Sc2GaSn3 (Amm2), spin-orbit: if heavy / Ziman's formula (on r²SCAN's electron-phonon coupling, with PBEsol's spin-orbit correction) / temperature coefficient of the phonon-limited resistivity at 300 K 0.353 % per K
CaGeF6 (R-3) / r2SCAN / volume per atom 14.3 Å³ per atom
Yb3Sn5 (Cmcm) / r2SCAN / volume per atom 26.4 Å³ per atom [measured: volume 26.99 Å³/atom (293 K, diffraction)]
W3B (Cmcm) / r²SCAN, from the optical spectrum / ωp,intra 4.28 eV
Mn4Fe2Ga3(105) surface (I4/mmm) / r2SCAN / E_vac − EF 4.18 eV
Na4Sr2MgSi2N6 (C2/m) / r2SCAN / lattice thermal conductivity along the most conductive direction at 300 K (BTE, r2SCAN) 7.00 W/m·K
LuMn6Sn4Ge2 (P6/mmm) / r2SCAN / maximum magnetic moment on an individual atom 3.46 μB / saturation magnetization 0.00 T / absolute DOS spin polarization at EF 0.00 % / energy of the lowest non-ferromagnetic order relative to the ferromagnetic state -18 meV per magnetic atom
InAsSe (C2/m) / r²SCAN+rVV10 / shear elastic modulus 16 GPa / elastic modulus (E) 40 GPa
LaHfRh (P4/nmm) / r²SCAN+rVV10 / formation energy per atom -0.62 eV atom⁻¹
calcite-type InBO3 (R-3c) / r2SCAN / formation energy per atom -2.29 eV atom⁻¹
orthorhombic NdGaO3 / r2SCAN / bulk elastic modulus 187 GPa [measured: bulk modulus 177 GPa (isothermal equation of state from diffraction to 8.1 GPa)]
As3Se2S (P-3m1) / vdW-DF-cx / formation energy per atom -0.12 eV atom⁻¹
SnGe (F-43m) / r²SCAN, with independent particles / film extinction coefficient at 193 nm 2.26 / real part of the film's complex refractive index at 193 nm 0.71 / thickness giving an optical density (OD) of 3 at a wavelength of 193 nm 51 nm
kesterite-type Cu2MgSnSe4(123) surface / r2SCAN (remark: may be polar) / surface energy per unit area 0.49 J/m^2
Sr2GaTaO6 (I4/m) / Boltzmann equation in the hybrid HSE06 / coherence (tunnelling) conductivity normalised to total κL at 300 K (HSE06 + BTE) 14.00 % / ratio of largest to smallest principal lattice thermal conductivity at 300 K from the phonon Boltzmann equation at the HSE06 level 1.24 / κL along the lowest-κ direction at 300 K (HSE06, BTE) 3.75 W/m·K / phonon ⟨Γ/ω⟩ at 300 K (HSE06, BTE) 3.40 % / directionally averaged HSE06 κL at 300 K 4.1 W/m·K
GeSiS4 (I-4) / r²SCANh / net magnetic moment μ 0.00 μB per atom
CsLiZnS2 (I-4m2) / HSE06 / calculated minimum direct band gap 3.70 eV / theoretical density 3.82 g/cm3 / energy relative to competing phases -38 meV atom⁻¹
Cu2CdSiSe4 (I-42m) / HSE06 / calculated minimum direct band gap 1.52 eV
CuZn2GaTe4 (I-42m) / r2SCAN / theoretical density 5.75 g/cm3 / energy relative to competing phases 5 meV atom⁻¹ / atomization energy per atom 2.80 eV atom⁻¹
Chevrel-phase Mo3S4 / PBEsol / theoretical density 5.29 g/cm3 / energy relative to competing phases 63 meV atom⁻¹ / density of states at the Fermi level 0.50 per eV per atom [measured: density 5.2 g/cm³ (X-ray density from lattice parameters)]
Ti4CuGa3Ge2 (P2/m) / r2SCAN / formation energy per atom -0.44 eV atom⁻¹
Sc3SbTe3 (Pm-3m), temperature: 300 / r²SCAN+rVV10 (remark: without scattering by electrons; metallic, and in good metals electrons carry most of the heat; the lattice part leaves out scattering by electrons, so may be too high) / lattice thermal conductivity along the most conductive direction at 300 K (BTE, r2SCAN) 8.00 W/m·K / κL (avg., isotopically pure, 300 K, r2SCAN-BTE) 8.18 W/m·K / lattice thermal conductivity κa at 300 K from r2SCAN BTE calculations 8.00 W/m·K / phonon thermal conductivity along b at 300 K from r²SCAN Boltzmann transport calculations 8.00 W/m·K / phonon thermal conductivity along the c axis at 300 K from r2SCAN Boltzmann transport calculations 8.00 W/m·K
dolomite CaMg(CO3)2 / r2SCAN / lattice thermal conductivity κa at 300 K from r2SCAN BTE calculations 7.64 W/m·K / phonon thermal conductivity along b at 300 K from r²SCAN Boltzmann transport calculations 7.64 W/m·K / phonon thermal conductivity along the c axis at 300 K from r2SCAN Boltzmann transport calculations 6.26 W/m·K / phonon MFP at 50% of cumulative κL at 300 K from the Boltzmann transport equation with r2SCAN 18.0 nm / κL (avg., isotopically pure, 300 K, r2SCAN-BTE) 7.22 W/m·K / τ_4ph⁻¹/τ_tot⁻¹ for heat-carrying modes (r2SCAN-BTE, T = 300 K) 14.5 % [measured: thermal conductivity 4.7 W/(m K) (dolomite, single crystal, in the basal plane, 298 K), thermal conductivity 4.3 W/(m K) (dolomite, single crystal, along c, 298 K)]
TmCoGe2 (Cmcm) / r2SCAN / theoretical density 9.09 g/cm3 / energy relative to competing phases 34 meV atom⁻¹ / density of states at the Fermi level 0.41 per eV per atom
chalcopyrite AgGaS2 (I-42d), temperature: 300 / Boltzmann equation in PBEsol / average phonon thermal conductivity at 300 K from Boltzmann transport with the PBEsol functional 1.38 W/m·K / smallest principal value of the PBEsol BTE lattice thermal conductivity tensor at 300 K 1.26 W/m·K / lattice thermal conductivity anisotropy κ_max/κ_min at 300 K (PBEsol, BTE) 1.14 / mean relative phonon linewidth at 300 K (BTE, PBEsol) 2.65 % / ratio of off-diagonal to total phonon thermal conductivity at 300 K in a PBEsol BTE calculation 8.15 % [measured: thermal conductivity 1.4 W/(m K) (chalcopyrite)]
L21 Co2ZrAl / r2SCAN / formation energy per atom -0.52 eV atom⁻¹
La3Nb2N6 (I4/mmm) / r²SCAN, from the optical spectrum / ωp,intra 2.85 eV
YThCo4B4 (P4/mmm) / r2SCAN / lowest Drude plasma frequency in any crystal direction 3.26 eV / maximum plasma frequency over all directions 4.20 eV / a-axis plasma frequency 3.26 eV / plasma energy along the b direction 3.26 eV / plasma frequency along the c axis 4.20 eV / rms electron velocity at the Fermi level 4.49 10⁵ m/s
Zr2Mo2C3 (C2/m) / phonons alone in r²SCAN, at 300 K / electron MFP at 300 K (r²SCAN, incl. SOC correction if any) 5.2 nm / resistivity due to electron-phonon scattering at 300 K 31.87 micro-ohm cm
Y4ZnTe3 (Cmmm) / r²SCAN+rVV10 / energy width of the hyperbolic regime 0.00 eV / C* value in CIELAB colour space 7 / color coordinate L* 61 / a* 6 / CIELAB b* 3 / minimum plasma energy over polarizations 2.23 eV
Hf2Pd3Zn (P4mm) / r2SCAN / theoretical density 12.24 g/cm3 / energy relative to competing phases -27 meV atom⁻¹ / atomization energy per atom 5.15 eV atom⁻¹ / density of states at the Fermi level 0.38 per eV per atom
Ti2Cu (I4/mmm) / r2SCAN / volume per atom 15.2 Å³ per atom